Computed values

With GGA-PBEsol, we obtain for BiY3O7 (No. 63) a volume of 13.7 Å³/atom.
Calculations on InBiTe3 (No. 160) with rVV10 yield a volume of 34.3 Å³/atom.
As measured, CO2 (Pa-3) at ambient pressure has a volume of 14.82 Å³/atom (150 K, diffraction). With rVV10, we obtain for CO2 (No. 60) (external pressure of 4 GPa) a volume of 11.6 Å³/atom.
Calculations on H8N2ClF (F-43m) (at 7.5 GPa) with BEEF-vdW yield a volume of 7.0 Å³/atom.
With GGA-PBEsol, we obtain for InAuPd4 (No. 12) ((001) plane strained biaxially by -0.8%) a volume of 15.6 Å³/atom.
With r²SCAN, we obtain for Cd2GaBiO6 (R3) a volume of 12.3 Å³/atom.
With rVV10, we obtain for HfZrVTe6 (Cm) (spins alternating (110) planes) a volume of 29.8 Å³/atom.
With MACE-MPA-0 (machine-learned potential), we obtain for ordered ZnSe0.25Te0.5S0.25 (No. 8) a volume of 25.7 Å³/atom.
Calculations on Sn2BiNbO6 (R3) with rev-vdW-DF2 yield a volume of 17.8 Å³/atom.
Calculations on ordered W0.5Mo0.5S0.25Se1.75 (No. 156) ((0001) plane strained biaxially by +1.5%) with rev-vdW-DF2 yield a volume of 20.7 Å³/atom.
Calculations on Pt5ScSb (No. 123) (external pressure of 4.5 GPa) with r2SCAN+D3(BJ) yield a volume of 16.7 Å³/atom.
Calculations on Sn4Se3Te (Cmmm) with r²SCAN yield a volume of 28.5 Å³/atom.
Calculations on MnFe4Pt2Ni (Pm) with r²SCAN yield a volume of 13.2 Å³/atom.
Experiment gives unstrained TiSi2 (Fddd) a volume of 14.14 Å³/atom (diffraction). With HSE, we obtain for hexagonal C40 TiSi2 ((10-10) plane strained biaxially by +1%) a volume of 14.1 Å³/atom.
Calculations on BiPbRb (No. 186) with PET-MAD-S 1.6+D3(BJ) (machine-learned potential) yield a volume of 41.2 Å³/atom.
With MACE-MPA-0 (machine-learned potential), we obtain for PbIn3Ru2 (No. 53) a volume of 22.3 Å³/atom.
Calculations on Mo6WTa2 (No. 12) with HISS yield a volume of 15.9 Å³/atom.
Experimentally, C8H8BrNO2 (P21) at ambient pressure has a volume of 10.97 Å³/atom (296 K, diffraction). Calculations on C8H8BrNO2 (No. 4) (external pressure of 2 GPa) with r2SCAN+D3(BJ)-ATM yield a volume of 9.2 Å³/atom.
With r2SCAN+SOC, we obtain for In2ZnCa2 (No. 12) a volume of 26.6 Å³/atom.
Calculations on Sc2BiLaO6 (No. 31) with GGA-PBEsol yield a volume of 13.0 Å³/atom.
As measured, unstrained Cr (Im-3m) has a volume of 11.99 Å³/atom (diffraction). Calculations on Cr (Im-3m) (+0.5% biaxial strain in the (001) plane) with GGA-PBEsol yield a volume of 11.3 Å³/atom.
With MACE-MPA-0 (machine-learned potential), we obtain for Ir4AgCu (Amm2) (+2.4% uniaxial strain along [010]) a volume of 14.7 Å³/atom.
With MACE-MPA-0+D3(BJ) (machine-learned potential), we obtain for Te4As3PS2 (No. 8) a volume of 26.8 Å³/atom.
With rigid-ion Morse (force field), we obtain for ordered Ba0.5Ca0.5Al2O4 (No. 6) ((100) plane strained biaxially by -1.5%) a volume of 10.9 Å³/atom.
With HSE, we obtain for Al4PtCo2 (No. 166) a volume of 13.3 Å³/atom.
In experiments on C17H22B10 (P-1) at ambient pressure, the volume is 9.63 Å³/atom (293 K, diffraction). With HSE06+D3, we obtain for C17H22B10 (P-1) (at 0.5 GPa) a volume of 8.8 Å³/atom.
With GGA-PBEsol, we obtain for Co2RuTa (No. 139) ((001) plane strained biaxially by +0.8%) a volume of 12.7 Å³/atom.
Calculations on ScHgCsF6 (No. 149) with HSE yield a volume of 21.4 Å³/atom.
With optPBE-vdW, we obtain for PbCuAgY (No. 216) a volume of 21.6 Å³/atom.
Calculations on La3O4At (No. 123) with r²SCAN yield a volume of 21.4 Å³/atom.
With PET-OMAD-S (machine-learned potential), we obtain for VNbTaN3 (No. 156) ((0001) plane strained biaxially by +1.5%) a volume of 10.2 Å³/atom.
With PET-MAD-S 1.6 (machine-learned potential), we obtain for Ga2In4P3As3 (No. 115) a volume of 25.1 Å³/atom.